Calculated properties

| Crystal | Space group | System | Functional | Minimum direct G0W0 band gap (r2SCAN starting point) [eV] | Direct QP gap minus fundamental QP gap (G_0W_0 from r2SCAN) [eV] | measured |
|---|---|---|---|---|---|---|
| rhombohedral LaAlO3 | R-3c | - | G0W0 from r2SCAN | 6.14 | 0.11 | band gap 5.6 eV (single crystal, optical measurement) |
| Na3SbS4 | I-43m | - | G0W0 from r2SCAN | 3.89 | 0.06 | - |
| CaBe2As2 | P-3m1 | - | G0W0 from r2SCAN | 2.63 | 0.91 | - |
| Cs2NaSbSe4 | I-42m | - | G0W0 from r2SCAN | 3.39 | 0.01 | - |
| RhAsSe | P2_13 | - | G0W0 from r2SCAN | 1.92 | 0.37 | - |
| Sr2ScSbO6 | Fm-3m | start: r²SCAN | G0W0 from r2SCAN | 6.59 | 0.00 | - |
| LaAuO2 | P6_3/mmc | - | G0W0 from r2SCAN | 4.18 | 0.09 | - |
| Cs2KAsO4 | Imm2 | - | G0W0 from r2SCAN | 5.77 | 0.00 | - |
| monoclinic LaTaO4 | - | start: r²SCAN | G0W0 from r2SCAN | 5.60 | 0.13 | - |
| KGa3 | I-4m2 | - | G0W0 from r2SCAN | 0.73 | 0.11 | - |
| LiSrAs | Pnma | start: r²SCAN | G0W0 from r2SCAN | 2.16 | 0.00 | - |
| AlTaO4 | I4_1md | - | G0W0 from r2SCAN | 4.94 | 0.00 | - |